Task: estimate the HSE06 result for Fe2PtPdNi4 [#123].
Answer: net magnetization 1.39 μ_B/atom

Task: estimate the PBEsol+SOC result for LaIrBiO6 [#163].
Answer: net magnetization 0.01 μ_B/atom

Q: What does MS1 give for Mg2MoInO6 [R3] (+2% biaxial strain in the (0001) plane, other dimensions held)?
A: The net magnetization is 0.10 μ_B/atom.

Task: estimate the vdW-DF-cx result for Mn5Tl2Al [#139] (remark: not the ground state).
Answer: net magnetization 1.28 μ_B/atom

Task: estimate the r2SCAN result for U2Ni3Al [#194].
Answer: net magnetization 0.55 μ_B/atom

Task: estimate the HSE03 result for CrCo2PdN [#123].
Answer: net magnetization 1.36 μ_B/atom

Task: estimate the r2SCAN result for Nb2MoIr3Co6 [#47] ((001) biaxial strain, ε∥ = +2.4%, ε⊥ = 0).
Answer: net magnetization 0.37 μ_B/atom

Task: estimate the r2SCAN result for ilmenite nickel titanium oxide [#148] (pressurized to 12 GPa).
Answer: net magnetization 0.40 μ_B/atom
In experiments on NiTiO3 (R-3) at ambient pressure, the saturation moment per atom is 0.446 μB (in a saturating field, 1.5 K, pulsed-field magnetisation).

Task: estimate the r2SCAN result for Ba2FeF6 [I4/mmm] (spins alternating (101) planes).
Answer: net magnetization 0.00 μ_B/atom

Q: What does PBEsol+SOC give for AuMnO2 [#166]?
A: The net magnetization is 1.00 μ_B/atom.

Q: What does optB88-vdW give for SrVF6 [#166] ((0001)-layered antiferromagnetic order)?
A: The net magnetization is 0.00 μ_B/atom.

Task: estimate the PBEsol result for Ni2Ag3 [#139].
Answer: net magnetization 0.19 μ_B/atom

Q: What does PBEsol give for Co2NiSn [#123] (in the unit cell of Co2NiGa)?
A: The net magnetization is 0.48 μ_B/atom.

Task: estimate the rMS-RPBEl result for DyCuNiGe2 [I-4m2].
Answer: net magnetization 0.96 μ_B/atom

Q: What does r2SCAN give for TmZnIn [#194]?
A: The net magnetization is 0.49 μ_B/atom.

Q: What does r2SCAN give for Ru3Co2 [#139] (uniaxial [001] strain of -2.4%) (remark: doubtful: it relaxed to a cell whose proportions differ from the given one's by over 8%)?
A: The net magnetization is 1.06 μ_B/atom.